Calculated properties

At the PET-OMat-S (machine-learned potential) level, MnFePdPt (space group Pmm2) (remark: not the ground state) shows an arithmetic mean of the Voigt and Reuss shear moduli of 70.46 GPa, a VRH Young's modulus of 183.8 GPa, a Poisson's ratio (Voigt–Reuss–Hill average) of 0.305, an aggregate compressional wave velocity VP of 4.595 km s⁻¹, a transverse sound velocity vt of the polycrystalline aggregate of 2.436 km s⁻¹ and a Debye temperature ΘD from the average sound velocity of 333.1 K.

At the GGA-PBE level, Ca2TiGeO6 (space group No. 146) (remark: without LO-TO splitting) shows a highest Γ-point phonon frequency of 656 cm^-1.

At the DFT-LDA level, strontium stannate (space group No. 127) shows a cell volume per atom of 12.9 Å³ per atom. When SrSnO3 (Pnma) is measured, the volume is 13.13 Å³/atom (diffraction).

According to GGA-PBEsol, YSc4N5 (space group No. 87) (biaxial ε∥ = -1%, (110) plane) has a cell volume per atom of 11.6 Å³ per atom.